Simulation summary

Au1 Li1 O1 (I4/mmm) by GGA-PBE → reciprocal of the direction-averaged inverse hole effective mass 1.779 m_e, Voigt–Reuss–Hill shear modulus 23.34 GPa, Young's modulus (Voigt–Reuss–Hill average) 62.82 GPa, C11 112.3 GPa, C12 70.04 GPa
In (Pm-3m) by GGA-PBE → DOS within ~0.2 eV of EF 0.579 states/eV per atom, Fermi-surface average of vF 12.85 10⁵ m/s, C11 69.27 GPa, C12 10.67 GPa, C44 -6.24 GPa
ScInN2 (R-3m) by r²SCAN → V/N 12 Å^3/atom
Bi1 Te1 (Fm-3m), (110) plane strained biaxially by +1% by LDA (remark: without LO-TO splitting) → ω_max(Γ) 108 cm^-1; vs experimental value: Bi1 Te1 (P-3m1): highest zone-centre phonon 128 cm⁻¹ (film, Raman at room temperature)
BaPb2Sn3O9 (P4/mmm), +3% biaxial strain in the (001) plane by HSE06@PBE → theoretical min. direct gap 2.097 eV
half-Heusler ScNiSb by GGA-PBEsol → V/N 18 Å^3/atom
Bi1 Mg2 Rb2 Sb1 (P4mm), +2% uniaxial deformation along [001], cell otherwise fixed by GGA-PBE → lowest zone-center optical phonon frequency (negative if imaginary) 54.28 cm^-1
ordered Ge0.5Si0.5O2 (Cmmm) by r²SCAN → V/N 9 Å^3/atom
In1 N2 Y1 (P-3m1), fixed YScN2 cell by PET-OMat-S (machine-learned potential) (remark: without LO-TO splitting) → ω_max(Γ) 602 cm^-1
Ge1 O6 Si2 (C2) by GLLB-SC → effective mass of electrons 0.60 m_e
Ga1 Sb1 Se2 Te1, nanosheet by GGA-PBEsol (remark: doubtful: the gap is so narrow that the bands may be crossed or inverted) → theoretical band gap 0.1 eV
Au2 Pb1 (Fd-3m) by WC → V/N 21 Å^3/atom; vs experimental value: volume 20.75 Å³/atom (diffraction)
In1 La2 O6 Sc1 (Fm-3m) by GGA-PBE (remark: doubtful: it includes the strain energy of another functional's geometry) → E_f -2.7 eV/atom
Co1 Mo1 Ni1 Si3 (R3m), (0001) plane strained biaxially by +0.8% by GGA-PBEsol → V/N 14 Å^3/atom
MnNiP2S6 (C2) by TASK (remark: doubtful) → effective mass of electrons 2.06 m_e
NiAs-type CrTe (P6_3/mmc), +2.4% (11-20) biaxial strain, out-of-plane dimension fixed by BLYP → magnetic moment 1.8 μB per atom; vs experimental value: unstrained CrTe (P63/mmc): saturation moment per atom 1.2 μB (extrapolated to 0 K)